First-principles data

## TiPd4Al5 (P4/mmm)
DFT (r2SCAN) results
average volume per atom: 14.6 Å^3/atom

## SrNp2F12 (strontium neptunium fluoride) (I4/mcm)
DFT (r2SCAN) results
average volume per atom: 16.2 Å^3/atom

## plutonium(III) oxysulfide (P-3m1)
DFT (r2SCAN) results
average volume per atom: 18.0 Å^3/atom
measured: volume 18.13 Å³/atom (diffraction)

## CuMgO2 (copper magnesium oxide) (Cmme)
DFT (r2SCAN) results
average volume per atom: 9.4 Å^3/atom